Computed values

HSE06 gives Sr2Cu2ZrS5 in C2/m a calculated bandgap of 0.91 eV.
HSE06+D3 gives rock-salt PbTe (remark: without spin-orbit coupling) a calculated bandgap of 1.02 eV. Measurements on PbTe (Fm-3m) find a band gap of 0.31 eV (rock salt, 300 K).
r²SCAN gives Ca2In3Sn3 in Pmmm a calculated bandgap of 0.00 eV.
HSE06 gives Ga4GeSb2Te in I-42m a calculated bandgap of 0.90 eV.
r²SCAN gives MgAlO(BO3) in Pnma a calculated bandgap of 5.37 eV.
evGW0 gives orthorhombic perovskite YScO3 a calculated bandgap of 7.49 eV. Experiment gives YScO3 (phase not stated) a band gap of 5.8 eV (film, co-sputtered on Ge).
r²SCAN+rVV10 gives Ba2Bi3 in Immm a calculated bandgap of 0.00 eV. In the lab, it shows a band gap of 0 eV (a metal, no gap).
HSE06 gives Ba3ZnO4 in Pnma a calculated bandgap of 3.11 eV.
HSE06 predicts that Zn4TeSe3 in P-43m has a calculated bandgap of 2.13 eV.
HSE06 predicts that beta-AgVO3 in Cm has a calculated bandgap of 2.73 eV.
HSE06 predicts that InAl2P3 in Cmc21 has a calculated bandgap of 2.54 eV.
HSE06 gives Ba2ZnO3 in C2/c a calculated bandgap of 4.41 eV.
r²SCAN gives CaGaP in Pnma a calculated bandgap of 0.00 eV.
r²SCAN+rVV10 gives Th2N2S in P-3m1 a calculated bandgap of 1.68 eV.
HSE06 gives Cu3In2GaSe6 in C2 a calculated bandgap of 1.00 eV.
HSE06 predicts that V2OF5 in P1 has a calculated bandgap of 2.48 eV.
HSE06 predicts that Ga2SnO4F2 in Pnma has a calculated bandgap of 4.11 eV.
HSE06 predicts that BiAlTeCl4 in I-4 has a calculated bandgap of 2.85 eV.
HSE06 predicts that GaAl2N3 in Cmc21 has a calculated bandgap of 4.78 eV. When GaAl2N3 (alloy, P63mc) is measured, the band gap is 4.87 eV (film, optical transmittance and reflectance).
HSE06 gives SrB2S4 in P21/c a calculated bandgap of 3.82 eV.
r²SCAN+U predicts that K2Ni3F8 in R-3m has a calculated bandgap of 4.79 eV.
vdW-DF3-opt2 gives ZnBeO2 in I-42d a calculated bandgap of 2.77 eV.
r²SCAN0 gives pyrite-type MgTe2 in Pa-3 a calculated bandgap of 2.75 eV.
r²SCAN predicts that SrLaGa3O7 in Cmm2 has a calculated bandgap of 3.98 eV.